First-principles data

compound	space group	case	functional	remark	result	experiment
Be1 P4 Si2 Zn1	I-4, tetragonal	-	r2SCAN meta-GGA	-	formation energy from the elements -0.4 eV/atom	-
rock-salt SrO	Fm-3m	(100) surface, ending in SrO over SrO	r2SCAN meta-GGA	-	outward relaxation of surface Sr atoms relative to the slab center -0.03 angstrom; outward relaxation of surface O atoms relative to the slab center -0.09 angstrom	-
Co5 La1	Imma, orthorhombic	-	r2SCAN meta-GGA	-	spontaneous magnetization 1.02 T; spin polarization of the density of states at the Fermi level -64 %	Co5 La1 (CaCu5 type, P6/mmm): saturation magnetisation = 0.91 T (298 K)
Cu3 O12 Ta2 Ti2 (001) surface	C2/m, monoclinic	2 O termination above O, from the bulk band edges	r2SCAN meta-GGA	-	electron affinity (EA) 5.8 eV	-
alpha-Al2O3	R-3c	Ca on Al's site next to Zn on Al's site	r2SCAN meta-GGA	the host may rearrange around Ca_Al–Zn_Al(+1)	binding energy ((Ca_Al-Zn_Al)^• formed from Ca_Al^• + Zn_Al^×, positive if bound) 0.43 eV	-
As2 O6 Sr1 (11-20) surface	P-31m, trigonal	2 O termination above O, from the bulk band edges	HSE06 hybrid DFT	-	electron affinity (EA) 3.3 eV	-
ordered GeTe0.8S0.2 (010) surface	Imm2, orthorhombic	GeS termination above Ge, from the bulk band edges	r2SCAN+rVV10	-	ionization potential (IP) 4.3 eV	-
CsNb4Br11	Pmma	S on Br's site, site 4j at 0.09 0.5 0.22	r2SCAN+rVV10 with HSE06 band edges	-	zero-phonon energy for hole capture at a centre of charge -1 0.88 eV; reorganization energy for hole capture by the q = -1 defect 0.28 eV; average phonon energy for hole capture in charge state -1 21 meV; Huang–Rhys factor S (lower bound, hole capture, q = -1) 13.6; classical hole capture barrier (q = -1) 0.32 eV; photoluminescence peak energy for radiative recombination of a valence-band hole with the defect in charge state -1 0.60 eV	-
N2 Sc1 Ti1 (110) surface	P4/mmm, tetragonal	N2 Sc1 Ti1 termination above N2 Sc1 Ti1	r2SCAN meta-GGA	-	surface formation energy 1.3 J m⁻²	-
Bi1 La3 Se6 (010) surface	Cmc21, orthorhombic	3 Se termination above Bi, from the bulk band edges	r2SCAN+rVV10	-	ionization potential (IP) 6.2 eV	-
Al2 Ba1 Ge2 (101) surface	I4/mmm, tetragonal	a half-occupied layer of Ba termination above Al	r2SCAN meta-GGA	-	scalar surface stress ½ Tr f (positive if tensile) 0.2 N/m	-
C2 Mg1 Mn1 O6 (01-12) surface	R-3, rhombohedral	a half-occupied layer of O termination above a half-occupied layer of C2O2, a half-occupied layer of O and MgMn	r2SCAN+U	-	surface formation energy 0.8 J m⁻²	-
CoBr2	P-3m1	(0001) surface, ending in Br over Co, from the bulk band edges	r2SCAN+U+rVV10	-	electron affinity (EA) 4.4 eV	-
Ge1 Ta2 (110) surface	I4/mcm, tetragonal	a half-occupied layer of Ge termination above Ta	r2SCAN meta-GGA	-	outward relaxation of surface Ge atoms relative to the slab center -0.05 angstrom	-
monoclinic wolframite-type CuWO4	P2/c, monoclinic	-	r2SCAN meta-GGA	-	calculated band-gap energy 1.0 eV	CuWO4 (triclinic, wolframite-related, P-1): band gap = 2.3 eV (300 K, optical absorption)
CsK2Ho(PO4)2	P-3m1	F on O's site, site 2d at 1/3 2/3 0.92	HSE06 hybrid DFT	4f levels left out	trap level E_t − E_v (+1/−1) 4.44 eV; trap depth E_c − E_t (+1/−1) 2.36 eV	-
2H-MoTe2 (0001) surface	-	Te termination above Mo, from the bulk band edges	r2SCAN+rVV10	-	electron affinity (EA) 4.1 eV	MoTe2 (P63/mmc): electron affinity = 4.14 eV (film, 5.6 nm, UPS valence edge combined with the Tauc gap)
ordered CdSn0.5Ge0.5P2	I-4, tetragonal	germanium vacancy (V_Ge)	r2SCAN with HSE06 band edges	-	zero-phonon line (ZPL) for electron capture at q = +2 0.94 eV; structural relaxation energy after a defect of charge +2 captures an electron 0.52 eV; mean phonon energy of the q → q − 1 electron-capture transition with q = +2 18 meV; lower limit on the Huang–Rhys factor for electron capture by a center of charge +2 29.7; classical barrier for nonradiative electron capture in the +2 charge state 0.08 eV; luminescence peak if a centre of charge +2 captures an electron radiatively 0.42 eV	-
As1 Ca1 Sb1 Sr1 Zn1 (010) surface	Cmc21, orthorhombic	Sr termination above As, from the bulk band edges	r2SCAN+rVV10	-	ionization potential (IP) 2.4 eV	-
P1 S2 Se2 Y1	P-1, triclinic	-	r2SCAN+rVV10	-	energy cost of exfoliation per unit area (ΔE_exf) 15.2 meV Å⁻²; per-atom exfoliation energy 55 meV atom⁻¹; depth of the monolayer valence band maximum below the vacuum level 6.64 eV; 1L electron affinity 4.27 eV; single-layer thickness (outermost atoms, center to center) 5.23 angstrom	-
HfSiO4	I41/amd	Ta migration by the interstitial mechanism, zircon-type, charge +5	r2SCAN meta-GGA	-	migration barrier along [0 0 1] 1.15 eV; upper-bound estimate of the three-dimensional migration energy barrier 1.98 eV	-
Be1 C1 N2	I-4m2, tetragonal	scandium dopant on a beryllium site (Sc_Be)	r2SCAN with HSE06 band edges	-	300 K emission peak width (FWHM) for capture of a VBM hole by the 0 charge state 0.74 eV	-
Ge1 Mg2 Se4	Pnma, orthorhombic	germanium on the selenium site (Ge_Se), crystallographic site 8d, x/a = 0.17, y/b = 0.52, z/c = 0.25	HSE06 hybrid DFT	-	trap level E_t − E_v (+3/+2) 0.14 eV; trap depth E_c − E_t (+3/+2) 2.29 eV; trap level E_t − E_v (+2/0) 1.22 eV; trap depth E_c − E_t (+2/0) 1.21 eV; trap level E_t − E_v (0/−1) 1.96 eV; trap depth E_c − E_t (0/−1) 0.46 eV	-
Ba2ZnF6	Cmce	(311) surface, ending in half a plane of F over 2 F and 2 F, from the bulk band edges	HSE06 hybrid DFT	-	ionization potential (IP) 8.7 eV	-